Computed values

| formula | symmetry | case | functional | remark | result | expt. |
|---|---|---|---|---|---|---|
| Ruddlesden–Popper Sr3Ti2O7 | I4/mmm | -1.6% uniaxial strain along [110] | PET-OMat-S (machine-learned potential) | - | elastic strain energy 2.353 meV atom⁻¹; uniaxial tensile stress (negative in compression) -3.567 GPa | - |
| L12 NiAu<sub>3</sub> | Pm-3m | +1.5% strain applied along the [110] axis | PBE | - | calculated energy band gap 0.0 eV | - |
| tetragonal Fe<sub>2</sub>Co<sub>3</sub>Pd<sub>3</sub> | P4mm | - | EAM (force field) | - | shear modulus (VRH average) 53.51 GPa; E<sub>VRH</sub> 146.1 GPa; elastic constant C<sub>11</sub> 237.7 GPa; elastic constant C<sub>12</sub> 141.1 GPa; elastic constant C<sub>13</sub> 168.8 GPa; elastic constant C<sub>33</sub> 195.3 GPa | - |
| rhombohedral CsMnCl<sub>3</sub> | R-3m | - | HSE06 | not the ground state | net magnetization 1.0 μ_B/atom | - |
| cubic Fe | Fm-3m | non-spin-polarized | PBEsol | - | mean density of states in a window of roughly ±0.4 eV centred on E<sub>F</sub> 1.654 states/eV per atom; E − E<sub>FM</sub> (reference started ferromagnetic) 0.15 meV per Fe atom | - |
| Al | Fm-3m | - | EAM (force field) | - | mean atomic volume 17 Å³ per atom | volume = 16.60 Å³/atom (diffraction) |
| ZnSiO3 | Cm | - | HSE06@PBE | - | calculated energy band gap 3.0 eV | - |
| monoclinic Ca<sub>2</sub>HfPtO<sub>6</sub> | C2/m | - | PET-OMat-S (machine-learned potential) | without LO-TO splitting | highest Γ-point phonon frequency 700 cm-1 | - |
| trigonal Cu<sub>2</sub>AlGaO<sub>4</sub> | P312 | - | PBEsol | - | calculated energy band gap 1.5 eV | CuAl0.5Ga0.5O2 (alloy, R-3m): band gap = 2.84 eV (optical absorption) |
| HfTaN2 | P4/mmm | on the lattice of HfWN2 | PW91 | - | mean density of states in a window of roughly ±0.2 eV centred on E<sub>F</sub> 0.376 states/eV per atom; mean magnitude of the group velocity on the Fermi surface 9.572 10⁵ m/s | - |
| TiHf2Si6 | C222 | - | r2SCAN | - | mean density of states in a window of roughly ±0.2 eV centred on E<sub>F</sub> 0.347 states/eV per atom | - |
| monoclinic InNbO<sub>2</sub>S<sub>2</sub> | P2<sub>1</sub> | (001) biaxial strain, ε = -0.8% | HSE06@PBE | - | calculated energy band gap 2.8 eV | - |
| orthorhombic Rb<sub>2</sub>MnSe<sub>2</sub> | Ibam | - | PBE | - | net magnetization 1.0 μ_B/atom | - |
| orthorhombic MgPb<sub>2</sub>S<sub>2</sub>Se | Imm2 | (100) biaxial strain, ε = +1% | MACE-MPA-0 (machine-learned potential) | - | elastic strain energy 1.524 meV atom⁻¹; direction-averaged in-plane stress σ<sub>ip</sub> (positive for tension) 0.953 GPa | - |
| VPdNi | Imm2 | - | PET-OMat-S (machine-learned potential) | - | compression modulus 190 GPa | - |
| CuAl2-type AgIn<sub>2</sub> | - | (001) biaxial strain, ε = +1.6% | r2SCAN | doubtful: the k-mesh, or the interpolation on it, may be too coarse | a 6.967 Å; unit-cell parameter c 5.609 Å; minimum distance from Ag to its nearest neighbors 2.804 Å; d<sub>max</sub> from Ag to its first coordination shell 2.988 Å; ε<sub>⊥</sub> (normal to the (001) plane) -2.338 % | unstrained AgIn2 (tetragonal, I4/mcm): a = 6.869, c = 5.604 Å |
| monoclinic NiPtAg<sub>6</sub>Cu<sub>8</sub> | Pm | (010) biaxial strain, ε = +1.2% | PBEsol | - | a 4.722 Å; unit cell dimension b 2.680 Å; unit-cell parameter c 17.54 Å; crystal density 10.58 g/cc; ⟨d<sub>NN</sub>⟩ 2.577 Å; minimum distance from Pt to its nearest neighbors 2.578 Å | - |
| trigonal ScVBr<sub>6</sub> | P-31m | - | r2SCAN+rVV10 | - | mean density of states in a window of roughly ±0.2 eV centred on E<sub>F</sub> 0.670 states/eV per atom; spin polarisation near the Fermi level 100 %; largest single-site spin moment (m<sub>max</sub>) 1.945 μB | - |
| tetragonal La<sub>2</sub>FeAlO<sub>6</sub> | P4/mmm | - | vdW-DF-cx | - | mean density of states in a window of roughly ±0.2 eV centred on E<sub>F</sub> 0.321 states/eV per atom; largest single-site spin moment (m<sub>max</sub>) 1.106 μB | - |
| hexagonal MnBN<sub>2</sub> | P-6m2 | - | LDA | - | ΔE<sub>f</sub> -0.4 eV atom⁻¹ | - |
| monoclinic NbW<sub>3</sub>O<sub>8</sub> | Cm | - | MACE-MPA-0 (machine-learned potential) | - | compression modulus 123 GPa | - |
| trigonal Na<sub>3</sub>BiSbCl<sub>9</sub> | P3m1 | - | RPBE | - | directionally averaged hole effective mass (harmonic mean) 0.695 m_e | - |
| monoclinic InCu<sub>7</sub>O<sub>4</sub> | C2/m | biaxially strained by -3% in the (001) plane, cell otherwise fixed | r2SCAN | doubtful: the gap is so narrow that the bands may be crossed or inverted | calculated energy band gap 0.1 eV | - |
| cubic Ba<sub>2</sub>TiZrO<sub>6</sub> | Fm-3m | - | PBE | - | mean atomic volume 14 Å³ per atom | - |
| rock-salt NbC | Fm-3m | - | LDA | - | mean density of states in a window of roughly ±0.2 eV centred on E<sub>F</sub> 0.357 states/eV per atom; mean magnitude of the group velocity on the Fermi surface 8.243 10⁵ m/s | - |
| NiAs-type MnSe | - | biaxially strained by +3% in the (0001) plane, cell otherwise fixed | SevenNet-l3i5 (machine-learned potential) | without LO-TO splitting | highest Γ-point phonon frequency 195 cm-1 | - |
| orthorhombic WPtPd | Imm2 | (001) biaxial strain, ε = -1.2% | PET-OMAD-S (machine-learned potential) | - | mean atomic volume 15 Å³ per atom | - |
| monoclinic Ge<sub>3</sub>SiO<sub>8</sub> | P2/m | (100) biaxial strain, ε = +2% | rigid-ion Morse (force field) | - | elastic strain energy 11.99 meV atom⁻¹; direction-averaged in-plane stress σ<sub>ip</sub> (positive for tension) 10.26 GPa | - |
| rhombohedral GdGa<sub>3</sub>B<sub>4</sub>O<sub>12</sub> | R32 | - | PBE | - | crystal density 4.984 g/cc; ⟨d<sub>NN</sub>⟩ 1.520 Å; a 9.572 Å; unit-cell parameter c 7.579 Å; ⟨d<sub>NN</sub>⟩ (Gd site, 6-fold coordination) 2.373 Å | - |
| Sb4S3Te3 | C2/m | -1% biaxial strain in the (001) plane | r2SCAN+D3(BJ) | - | mean atomic volume 29 Å³ per atom | - |
| HfZrTiSe<sub>6</sub> | - | two-dimensional (2D) nanosheet, biaxial strain ε<sub>∥</sub> = +1.5% | HSE06 | - | ionization potential 5.9 eV | - |
| orthorhombic Ba<sub>2</sub>SrTi<sub>3</sub>O<sub>9</sub> | Cmmm | -1.2% strain applied along the [100] axis | r2SCAN | doubtful | directionally averaged hole effective mass (harmonic mean) 1.177 m_e | - |